When rhombohedral rubidium hexafluoroarsenate (No. 148) (-2.4% uniaxial strain along [0001], other dimensions held) is calculated with PBE+D3 (remark: doubtful: this method may have relaxed the cell to another structure than the given one), the hole mass (harmonic mean over directions) is 3.958 m_e, the energy relative to the unstrained cell is 1.301 meV/atom and the uniaxial stress, positive in tension is -0.993 GPa. We ran PBEsol on tetragonal ZrAl2BaO6 (No. 121) and found that its volume is 10.6 Å³/atom. We ran PBEsol on Cu3Au-type CdPt3 (remark: doubtful) and found that its mean Fermi velocity is 3.976 10⁵ m/s. When monoclinic PbSi3C4 (No. 8) is calculated with PET-MAD-S 1.6 (machine-learned potential), the lowest optical phonon at the zone centre (negative if imaginary) is 123.6 cm⁻¹. When cubic SnSi3C4 (No. 215) (at 12 GPa) is calculated with GW (G₀W₀@PBE), the theoretical band gap is 2.51 eV. We ran PBEsol on α-beryllium sulphate (remark: doubtful) and found that its hole mass (harmonic mean over directions) is 4.757 m_e. We ran PBEsol on rhombohedral Al2InSc2N5 (No. 160) (R3m order with 12% unlike pairs) and found that its theoretical band gap is 1.17 eV. When rhombohedral HgZnSSe (No. 160) is calculated with PW91, the volume is 24.8 Å³/atom. When MnCoPd3Ni3 (P4mm) (+1% uniaxial strain along [001]) is calculated with PBE, the volume is 13.0 Å³/atom. We ran SCAN on trigonal Pb5C3Ge2 (No. 156) and found that its density of states within about 0.2 eV of the Fermi level is 0.232 states/eV per atom. We ran LDA on hexagonal gallium(II) selenide (No. 194) (+1% biaxial strain in the (11-20) plane) and found that its density of states within about 0.2 eV of the Fermi level is 0.278 states/eV per atom, its energy relative to the unstrained cell is 1.645 meV/atom and its mean in-plane stress, positive in tension is 1.510 GPa. Measurements on HgMn (Pm-3m) find a volume of 18.38 Å³/atom (diffraction). We ran LDA on B2 HgMn and found that its volume is 15.9 Å³/atom. When Na3ScAs2 (Cmmm) (at 2 GPa) is calculated with r²SCAN, the theoretical band gap is 0.00 eV. When orthorhombic ZnCdMg6O8 (No. 65) is calculated with revPBE+D3, the volume is 10.2 Å³/atom. We ran MACE-MPA-0 (machine-learned potential) on cubic PdGeAs (No. 216) (on the lattice of NiGeAs) and found that its lowest optical phonon at the zone centre (negative if imaginary) is 177.3 cm⁻¹. We ran PBE+D3(BJ) on rhombohedral BiSb3S6 (No. 160) and found that its theoretical band gap is 0.28 eV.